According to LDA, TaW in Cmmm has a D(E) averaged from about 0.2 eV below to about 0.2 eV above EF of 0.663 states/eV per atom and a mean carrier speed at the Fermi energy of 7.080 10⁵ m/s. According to PBE, SrFe5P3 in Cmcm has a total magnetic moment per atom of 0.58 μ_B/atom. According to HSE06@PBE, Cd3ZnS4 in P3m1 has a theoretical direct band gap of 2.094 eV. At the SevenNet-l3i5 (machine-learned potential) level, Lu2InGaO6 in R3 shows a heat of formation of -2.63 eV/atom. At the MS2 level, Mn6PbGe in P4/mmm (remark: not the ground state) shows a D(E) averaged from about 0.2 eV below to about 0.2 eV above EF of 0.614 states/eV per atom, a spin polarisation near the Fermi level of -60.89 % and a maximum site-projected spin moment of 2.904 μB. At the PBEsol level, TiMoC in P3m1 (-0.5% uniaxial strain parallel to [0001]) shows an average strain perpendicular to the loading direction of 0.108 %. At the PBEsol level, Ga6AlAs6Sb in Cm (-1.6% equibiaxial strain in (001)) shows a harmonic mean of the directional hole effective masses of 0.077 m_0 and a mean in-plane stress σ∥ (positive = tensile) of -2.080 GPa. Measurements on SrZn2P2 (P-3m1) find a highest zone-centre phonon of 313 cm⁻¹ (film, Raman). According to PBEsol, SrZn2P2 in P-3m1 (remark: without LO-TO splitting) has a highest optical phonon frequency at Γ of 299 cm^-1.